Computed values

compound	space group	experimental value	method	mean atomic volume [Å³ per atom]
ordered InSe₀.₅S₀.₅	R3m, no. 160	-	MACE-MPA-0+D3(BJ) (machine-learned potential)	29
WSnTe₄	Imma, no. 74	-	optB88-vdW	34
Mg3ZnSi2O8	P-3m1	-	rigid-ion Morse (force field)	11
Mg₃Au	P6₃/mmc, no. 194	volume = 19.72 Å³/atom (diffraction)	EAM (force field)	23